Task: estimate the PET-MAD-S 1.6 (machine-learned potential) result for rock-salt calcium selenide (ε_biax = -3% in the (001) plane).
Answer: volume per atom 25 Å3/atom

Q: What does WC give for zinc-blende BP in F-43m (+1.2% biaxial strain in the (001) plane)?
A: The harmonic average of the effective mass of holes over crystal directions is 0.272 m₀.

Task: estimate the rSCAN result for zinc-blende ZnSe in F-43m, #216 (+2% axial strain along [001] at fixed cross-section).
Answer: harmonic average of the effective mass of holes over crystal directions 0.274 m₀, strain energy 2.503 meV atom⁻¹ and σ (uniaxial, tension positive) 1.798 GPa
Experiment gives unstrained ZnSe (F-43m) a hole mass of 0.6 m_e (density-of-states).

Q: What does DFT-PBEsol give for antifluorite lithium sulfide in Fm-3m, #225 (ε_biax = +1.5% in the (110) plane) (remark: doubtful)?
A: The volume per atom is 15 Å3/atom.
As measured, unstrained Li2S (Fm-3m) has a volume of 15.62 Å³/atom (diffraction).